Simulation summary

When a substitutional Sb impurity at the Si site (Sb$_{\mathrm{Si}}$) in MnNb$_2$Si$_2$ (No. 127) (on 1 of 12 sublattice sites) is calculated with HSE06 (remark: not the ground state), the electronic DOS in a window of about ±0.4 eV centered on the Fermi energy is 0.336 states/eV per atom, the spin polarization around the Fermi energy is 51.40 %, the total spin magnetic moment of the cell is 20.07 Bohr magnetons and the maximum local spin moment is 3.968 Bohr magnetons.
We ran HSE06 on a substitutional B impurity at the C site (B$_{\mathrm{C}}$) (site 2 of 4) in TiSi$_6$C$_7$ (No. 44) (7.14% B-doped) and found that its calculated max. energy gap near E$_F$ is 0.644 eV and its calculated energy separation between the highest filled and lowest empty states is 0.000 eV.
When Sn$_2$Pb$_2$MgS$_5$ (No. 160) is calculated with HSE06, the calculated E$_g$ is 0.32 eV.
We ran HISS on NiGeO$_3$(0001) surface (No. 148) (film 18.2 angstroms in thickness) and found that its net spin moment is 0.40 μB per atom.
We ran r²SCAN on the (11-20) surface of BaCaAg2Zn2 (P-3m1) (9.3 Å film) and found that its workfunction is 2.98 eV.
When NiCo(11$\bar{2}$0) surface (No. 187) (film 6.1 angstroms in thickness) is calculated with BEEF-vdW, the workfunction is 4.60 eV.
We ran HSE06 on a substitutional S impurity at the Se site (S$_{\mathrm{Se}}$) in a sheet of bismuth selenobromide (BiSeBr) (on 1 of 12 sublattice sites) and found that its calculated max. energy gap near E$_F$ is 2.275 eV and its calculated energy separation between the highest filled and lowest empty states is 2.275 eV.
In experiments on undoped AgAlS2 (I-42d), the band gap is 3.13 eV (single crystal, room-temperature gap). We ran HSE06 on a substitutional Cu impurity at the Ag site (Cu$_{\mathrm{Ag}}$) in silver aluminium sulfide (AgAlS$_2$) (No. 166) (25% Cu-doped) and found that its calculated max. energy gap near E$_F$ is 2.635 eV and its calculated energy separation between the highest filled and lowest empty states is 2.635 eV.